First-principles data

At the r2SCAN level, GaTi5 (Cmmm) shows a theoretical energy band gap of 0.00 eV.
At the PBE0 level, ordered ScSi0.5Ge0.5Se3 (R3) (-1.5% equibiaxial strain in (0001)) shows a theoretical energy band gap of 2.53 eV.
According to HSE06, L10 PtCo (+1.2% uniaxial strain parallel to [110]) has a theoretical energy band gap of 0.00 eV. When unstrained PtCo (phase not stated) is measured, the band gap is 0 eV (metallic, no gap).
At the HSE12s level, GaSn2CuO4 (C2/m) (+3% uniaxial strain parallel to [001]) shows a theoretical energy band gap of 2.04 eV.
According to HSE06, Y2CoRu3P4 (C222) (+2% biaxial strain in the (001) plane) has a theoretical energy band gap of 0.00 eV.
At the HISS+SOC level, CuPd2Ti (I4/mmm) shows a theoretical energy band gap of 0.00 eV.
According to HISS, cesium hexachloroantimonate(V) (R-3) has a theoretical energy band gap of 4.26 eV.
According to HSE06, ZnSiAs2 (R3m) (at 1.5 GPa) has a theoretical energy band gap of 0.00 eV. When ZnSiAs2 (I-42d) at ambient pressure is measured, the band gap is 1.7 eV.